PET-OMat-S (machine-learned potential) gives cubic magnesium tungsten selenide MgW5Se8 (F-43m, No. 216) a Voigt–Reuss–Hill shear modulus of 21.25 GPa, an E_VRH of 59.86 GPa, a c11 of 135.1 GPa, a c12 of 96.27 GPa, a c44 of 22.55 GPa and a Voigt-Reuss-Hill Poisson ratio ν_VRH of 0.409.

SevenNet-0 (machine-learned potential) gives rhombohedral indium gallium aluminum arsenide InGa4Al2As7 (R3m, No. 160) a Voigt–Reuss–Hill shear modulus of 25.14 GPa, an E_VRH of 65.78 GPa, a c11 of 95.12 GPa, a c12 of 40.51 GPa, a c13 of 35.27 GPa and a c33 of 101.7 GPa.

PET-OMat-S (machine-learned potential) predicts that LaZrN2 (P4/mmm) has a Voigt–Reuss–Hill shear modulus of 98.39 GPa, an E_VRH of 246.8 GPa, a c11 of 277.3 GPa, a c12 of 125.0 GPa, a c13 of 90.05 GPa and a c33 of 343.4 GPa.

rigid-ion Morse (force field) predicts that orthorhombic calcium magnesium oxide Ca2MgO3 (Immm, No. 71) has a Voigt–Reuss–Hill shear modulus of 69.21 GPa, an E_VRH of 176.0 GPa, a Voigt-Reuss-Hill Poisson ratio ν_VRH of 0.271, a polycrystalline P-wave velocity of 8.030 km/s, a S-wave velocity of the polycrystalline material of 4.499 km/s and a Debye temperature (elastic) of 645.1 K.

PET-MAD-S 1.6 (machine-learned potential) gives tetragonal In3AgSb2Te2 (P-4m2, No. 115) a Voigt–Reuss–Hill shear modulus of 14.79 GPa, an E_VRH of 39.74 GPa, a c11 of 69.54 GPa, a c12 of 22.43 GPa, a c13 of 35.86 GPa and a c33 of 53.40 GPa.

PBEsol predicts that alpha-manganese(III) oxide (Ia-3, No. 206) has a Voigt–Reuss–Hill shear modulus of 67.72 GPa, an E_VRH of 181.5 GPa, a c11 of 280.5 GPa, a c12 of 144.1 GPa, a c44 of 67.38 GPa and a largest local magnetic moment (spin contribution) of 3.448 μ_B. In experiments on Mn2O3 (Pbca), the ordered moment is 3.1 μB (for Mn, 2 K, neutron powder diffraction).

EAM (force field) gives CoNiCu3 (Cm) a Voigt–Reuss–Hill shear modulus of 59.86 GPa, an E_VRH of 156.7 GPa, an ω_max(Γ) of the simulation cell of 289.3 1/cm, an energy relative to the ordered I4mm structure of 0.024 meV per atom, a Voigt-Reuss-Hill Poisson ratio ν_VRH of 0.308 and a polycrystalline P-wave velocity of 4.931 km/s.

PET-OMAD-S (machine-learned potential) gives rhombohedral Ga3InSb3As (R3m, No. 160) a Voigt–Reuss–Hill shear modulus of 25.91 GPa, an E_VRH of 66.13 GPa, a c11 of 89.59 GPa, a c12 of 31.74 GPa, a c13 of 26.25 GPa and a c33 of 95.62 GPa.

MACE-MPA-0 (machine-learned potential) predicts that tetragonal Ba5Sb2OSe (P4/mmm, No. 123) has a Voigt–Reuss–Hill shear modulus of 18.69 GPa, an E_VRH of 47.01 GPa, a c11 of 61.55 GPa, a c12 of 16.83 GPa, a c13 of 17.48 GPa and a c33 of 63.94 GPa.

PET-MAD-S 1.6 (machine-learned potential) gives Sc2Au2In3 (C2/m) a Voigt–Reuss–Hill shear modulus of 13.17 GPa, an E_VRH of 37.46 GPa, a Voigt-Reuss-Hill Poisson ratio ν_VRH of 0.422, a polycrystalline P-wave velocity of 3.296 km/s, a S-wave velocity of the polycrystalline material of 1.209 km/s and a Debye temperature (elastic) of 146.3 K.

SevenNet-0 (machine-learned potential) predicts that rhombohedral AlLuB2O6 (R-3, No. 148) has a Voigt–Reuss–Hill shear modulus of 85.00 GPa, an E_VRH of 217.7 GPa, a c11 of 351.8 GPa, a c12 of 120.0 GPa, a c13 of 93.60 GPa and a c33 of 217.2 GPa.

MACE-MPA-0 (machine-learned potential) gives monoclinic yttrium scandium indium nitride YSc2In2N5 (C2/m, No. 12) a Voigt–Reuss–Hill shear modulus of 104.8 GPa, an E_VRH of 260.3 GPa, an ω_max(Γ) of the simulation cell of 565.2 1/cm, an energy relative to the ordered Imm2 structure of -4.890 meV per atom, a Voigt-Reuss-Hill Poisson ratio ν_VRH of 0.242 and a polycrystalline P-wave velocity of 7.024 km/s.

PET-OMat-S (machine-learned potential) gives rhombohedral Zn3MgSTe3 (R3m, No. 160) a Voigt–Reuss–Hill shear modulus of 19.24 GPa, an E_VRH of 50.17 GPa, a c11 of 69.46 GPa, a c12 of 29.43 GPa, a c13 of 24.93 GPa and a c33 of 86.98 GPa.

PET-OMat-S (machine-learned potential) predicts that cubic Y3FeSn intermetallic (Pm-3m, No. 221) has a Voigt–Reuss–Hill shear modulus of 22.13 GPa, an E_VRH of 58.41 GPa, a c11 of 86.42 GPa, a c12 of 37.76 GPa, a c44 of 20.78 GPa and a Voigt-Reuss-Hill Poisson ratio ν_VRH of 0.320.

PET-OMAD-S (machine-learned potential) predicts that trigonal cesium sodium chloride CsNa2Cl3 (P-3m1, No. 164) has a Voigt–Reuss–Hill shear modulus of 11.13 GPa, an E_VRH of 28.29 GPa, a c11 of 31.48 GPa, a c12 of 12.60 GPa, a c13 of 15.17 GPa and a c33 of 37.52 GPa.

PET-OMat-S (machine-learned potential) gives cubic titanium platinum germanide TiPtGe (P-43m, No. 215) a Voigt–Reuss–Hill shear modulus of 41.37 GPa, an E_VRH of 112.1 GPa, an ω_max(Γ) of the simulation cell of 341.6 1/cm, an energy relative to the ordered F-43m structure of 245.8 meV per atom, a Voigt-Reuss-Hill Poisson ratio ν_VRH of 0.355 and a polycrystalline P-wave velocity of 4.452 km/s.

MACE-MPA-0 (machine-learned potential) gives monoclinic silver zinc indium telluride AgZnInTe3 (Cm, No. 8) a Voigt–Reuss–Hill shear modulus of 13.75 GPa, an E_VRH of 36.86 GPa, a Voigt-Reuss-Hill Poisson ratio ν_VRH of 0.340, a polycrystalline P-wave velocity of 3.183 km/s, a S-wave velocity of the polycrystalline material of 1.568 km/s and a Debye temperature (elastic) of 163.1 K.

PET-OMat-S (machine-learned potential) gives rhombohedral strontium cobalt platinum oxide Sr3CoPtO6 (R-3c, No. 167) a Voigt–Reuss–Hill shear modulus of 58.01 GPa, an E_VRH of 147.9 GPa, a Voigt-Reuss-Hill Poisson ratio ν_VRH of 0.275, a polycrystalline P-wave velocity of 5.309 km/s, a S-wave velocity of the polycrystalline material of 2.958 km/s and a Debye temperature (elastic) of 407.3 K.

MACE-MPA-0 (machine-learned potential) predicts that rhombohedral GeSn3S7Se (R3m, No. 160) has a Voigt–Reuss–Hill shear modulus of 27.23 GPa, an E_VRH of 68.09 GPa, a c11 of 79.68 GPa, a c12 of 23.96 GPa, a c13 of 25.10 GPa and a c33 of 104.2 GPa.

PET-MAD-S 1.6 (machine-learned potential) gives tetragonal lithium radium titanium selenide Li2RaTiSe4 (I-42m, No. 121) a Voigt–Reuss–Hill shear modulus of 12.97 GPa, an E_VRH of 34.82 GPa, a c11 of 59.11 GPa, a c12 of 32.27 GPa, a c13 of 28.32 GPa and a c33 of 42.67 GPa.

PET-OMat-S (machine-learned potential) gives Mg3Cu4Sn (I4/mmm) a Voigt–Reuss–Hill shear modulus of 29.86 GPa, an E_VRH of 78.91 GPa, a c11 of 132.8 GPa, a c12 of 22.72 GPa, a c13 of 65.80 GPa and a c33 of 88.83 GPa.

MACE-MPA-0 (machine-learned potential) predicts that tetragonal TiFe2In intermetallic (P4/mmm, No. 123) has a Voigt–Reuss–Hill shear modulus of 72.24 GPa, an E_VRH of 182.4 GPa, a c11 of 215.8 GPa, a c12 of 49.15 GPa, a c13 of 107.4 GPa and a c33 of 202.7 GPa.

SevenNet-l3i5 (machine-learned potential) predicts that hexagonal Ba9Te2SeC9 (P-62m, No. 189) has a Voigt–Reuss–Hill shear modulus of 11.05 GPa, an E_VRH of 29.67 GPa, a c11 of 56.18 GPa, a c12 of 45.17 GPa, a c13 of 8.76 GPa and a c33 of 53.31 GPa.

PET-MAD-S 1.6 (machine-learned potential) gives cubic strontium tin sulfide Sr3SnS (Pm-3m, No. 221) a Voigt–Reuss–Hill shear modulus of 23.67 GPa, an E_VRH of 58.28 GPa, a c11 of 85.05 GPa, a c12 of 11.66 GPa, a c44 of 17.52 GPa and a Voigt-Reuss-Hill Poisson ratio ν_VRH of 0.231.

PET-MAD-S 1.6 (machine-learned potential) predicts that rhombohedral thallium indium fluoride TlInF6 (R-3, No. 148) (lattice parameters set to BiInF6 values) has a Voigt–Reuss–Hill shear modulus of 19.89 GPa, an E_VRH of 42.54 GPa, a c11 of 34.09 GPa, a c12 of -8.45 GPa, a c13 of 15.01 GPa and a c33 of 70.70 GPa.

PBEsol predicts that orthorhombic hafnium palladium silicide Hf3Pd4Si4 (Immm, No. 71) has a Voigt–Reuss–Hill shear modulus of 93.24 GPa, an E_VRH of 239.5 GPa, a Voigt-Reuss-Hill Poisson ratio ν_VRH of 0.284, a polycrystalline P-wave velocity of 5.460 km/s, a S-wave velocity of the polycrystalline material of 2.999 km/s and a Debye temperature (elastic) of 398.1 K.

r²SCAN gives cubic CaB6 (calcium hexaboride) (Pm-3m, No. 221) a Voigt–Reuss–Hill shear modulus of 92.04 GPa, an E_VRH of 230.4 GPa, a c11 of 451.8 GPa, a c12 of 6.31 GPa, a c44 of 46.00 GPa and a Voigt-Reuss-Hill Poisson ratio ν_VRH of 0.252. As measured, it has a Young's modulus of 451 GPa (298 K).

PBEsol gives trigonal NaLi2LaBi2 intermetallic (P-3m1, No. 164) a Voigt–Reuss–Hill shear modulus of 29.50 GPa, an E_VRH of 70.17 GPa, a c11 of 82.86 GPa, a c12 of 15.76 GPa and a c13 of 19.95 GPa.

PBEsol predicts that Cs3Cl2Br (P-6m2) has a Voigt–Reuss–Hill shear modulus of 5.69 GPa, an E_VRH of 15.00 GPa, a c11 of 17.89 GPa, a c12 of 11.03 GPa and a c13 of 9.82 GPa.

r2SCAN+D3(BJ) predicts that Y2SSe2 (R3m) (on the lattice of Bi2SSe2) has a Voigt–Reuss–Hill shear modulus of 14.33 GPa, an E_VRH of 36.08 GPa, a c11 of 90.09 GPa, a c12 of 24.40 GPa and a c13 of 6.86 GPa.

MACE-MPA-0 (machine-learned potential) gives rhombohedral scandium platinum nickel germanide Sc4PtNi2Ge (R-3m, No. 166) a Voigt–Reuss–Hill shear modulus of 29.62 GPa, an E_VRH of 81.01 GPa, a c11 of 161.1 GPa, a c12 of 80.69 GPa, a c13 of 79.70 GPa and a c33 of 123.2 GPa.

SevenNet-l3i5 (machine-learned potential) predicts that trigonal V2Os intermetallic (P-3m1, No. 164) has a Voigt–Reuss–Hill shear modulus of 50.07 GPa, an E_VRH of 140.0 GPa, a c11 of 388.7 GPa, a c12 of 232.0 GPa, a c13 of 144.8 GPa and a c33 of 288.9 GPa.